La3AgGeSe7 (space group P63)
functional: HSE06
calculated Eg: 2.30 eV

Ti16Sn7O46(CO2) (space group C2/m)
functional: r2SCANh
calculated Eg: 3.59 eV

Sc3AgS (space group Pnma)
functional: HSE06
calculated Eg: 0.00 eV

ordered AgGaTe1.5Se0.5 (space group C2, #5)
functional: HSE06
calculated Eg: 1.26 eV

TlCu7P16 (space group P1, #1)
functional: r²SCAN
calculated Eg: 0.27 eV

ordered CdSn0.5Si0.5P2 (space group I-4, #82)
functional: evGW0
calculated Eg: 2.04 eV

KGe3As3 (space group Pnma, #62)
functional: DD-r2SCANH with spin-orbit coupling
calculated Eg: 1.68 eV

delafossite FeCuO2 (space group R-3m, #166)
functional: r2SCAN+U
calculated Eg: 0.93 eV
experiment: band gap 1.5 eV (delafossite, indirect, approximate)

Ga2Al2TiO8 (space group C2/m)
functional: HSE06
calculated Eg: 4.22 eV

IrYSi (space group Pnma, #62)
functional: r2SCAN+rVV10
calculated Eg: 0.00 eV
experiment: band gap 0 eV (a metal, no gap)

Zr3SnO8 (space group P-43m)
functional: HSE06
calculated Eg: 5.78 eV

ReLi5N4 (space group Pmmn, #59)
functional: HSE06
calculated Eg: 4.09 eV

Zr31AlN32 (space group Pm-3m, #221)
functional: r²SCAN
calculated Eg: 0.00 eV

GaY3O6 (space group Cmc2_1, #36)
functional: DD-r2SCANH with spin-orbit coupling
calculated Eg: 6.59 eV
experiment: band gap 5.49 eV (powder, UV-visible absorption)

ordered In0.5Ga0.5As0.5P0.5 (space group R3m, #160)
functional: HSE06
calculated Eg: 1.12 eV

Ga3AsTe3 (space group Cm, #8)
functional: HSE06
calculated Eg: 0.40 eV

InHg2CuSe4 (space group I-42m, #121)
functional: HSE06
calculated Eg: 0.29 eV

CaSiAsP (space group I2_12_12_1, #24)
functional: DD-r2SCANH with spin-orbit coupling
calculated Eg: 1.98 eV

AgPd8Se15 (space group R3)
functional: r2SCAN+rVV10
calculated Eg: 0.00 eV

Fe4Nd2Ba2O11 (space group Cmmm, #65)
functional: HSE06
remark: 4f levels left out
calculated Eg: 3.38 eV

tetragonal Na3PS4
functional: HSE06
calculated Eg: 3.37 eV
experiment: band gap 4.05 eV (powder, UV-vis diffuse reflectance)

In2SeS5 (space group P1)
functional: HSE06
calculated Eg: 2.53 eV

GeS2 (space group I-42d, #122)
functional: HSE06
calculated Eg: 3.69 eV
experiment: GeS2 (phase not stated): band gap 3.4 eV

VAgF6 (space group C2/m, #12)
functional: HSE06
calculated Eg: 2.84 eV